Calculated properties

Compound, Space group, System, Method, Remark, Theoretical bandgap energy [eV], measured
TlPd7Ge2, I4/mmm, -, r²SCAN, -, 0.0, -
CaGeP2O8, C2/c, -, HSE, -, 6.4, -
V4Sr4O11, Pm, -, HSE, -, 1.3, -
GaCuTeS, Cc, -, r²SCAN+rVV10, -, 0.9, -
stannite ZnAg2SiS4, -, -, an optimally tuned hybrid with spin-orbit coupling, -, 2.8, ZnAg2SiS4 (Pc): optical gap 3.28 eV
PtSrSi3, I4mm, -, r²SCAN, -, 0.0, -
Tl3(CO3)F, P21, -, HSE, -, 3.6, -
erbium titanate, Fd-3m, -, HSE, 4f levels left out, 4.5, -
PbCd2Cl6, P-31m, -, HSE, -, 4.5, -
Fe5Si2B, I4/mcm, -, GGA-PBEsol, -, 0.0, -
BeZnTe2, P-4m2, -, DD-RSH-CAM with spin-orbit coupling, -, 2.6, -
Cr3Ta4, P6/mmm, -, r²SCAN, -, 0.0, -
Ga2ZnGeO6, R3, -, HSE, -, 4.3, -
Mo8Cu15TlO32, C2, -, r²SCANh, -, 2.2, -
YTlTe4, P4/nbm, start: r²SCAN, GW (G₀W₀@r²SCAN), -, 0.7, -
SnCaF6, Fm-3m, -, HSE, -, 8.1, -
Sc2TiO5, Cmcm, -, DD-RSH-CAM, -, 6.5, -
lithium triniobate, P2_1/c, -, G0W0 with spin-orbit coupling, -, 4.8, "band gap 3.76 eV (powder, diffuse reflectance)"
Ag2CdSiO4, I-4, -, HSE, -, 1.2, -
bismuth diselenide, C2/m, -, HSE, -, 1.2, -
ordered Cd0.5Zn0.5SiAs2, I-4, -, an optimally tuned hybrid with spin-orbit coupling, -, 1.7, -
Ta2Ru3Sn2, R3m, -, r²SCAN, -, 0.5, -
W4Gd2O15, P2_1/c, -, r²SCAN+rVV10, -, 4.4, -
NiRhBi2, P-3m1, -, r²SCAN, -, 0.0, -
lead tellurate, Pbcn, -, HSE, -, 3.3, -
InSb2Te, P4/mmm, -, r²SCAN+rVV10, -, 0.0, -
Lu3LaS6, P2_1/m, -, HSE, -, 1.8, -
MnNb2O6, Pbcn, -, HSE, -, 3.3, -
ordered Ga0.25Al0.75As, P-43m, -, G0W0 with spin-orbit coupling, -, 2.1, "Ga0.25Al0.75As (alloy, F-43m): band gap 2.0 eV (300 K, indirect, Schottky barrier photoresponse)"
barium nitridoborate, P2_12_12_1, -, HSE, -, 3.6, -
La2Si3O9, P63/m, -, HSE, -, 6.1, -
Ga8Ag7NaSe8S8, P1, -, r²SCANh, -, 2.0, -